DFT results

K₂Te₂Zn in No. 72, gap: G0W0, wavelength: 589, thickness: 500
functional: G0W0@r2SCAN
calculated G0W0 band gap to which the spectrum is shifted: 3.61 eV
experiment: band gap 3.0 eV (powder, optical)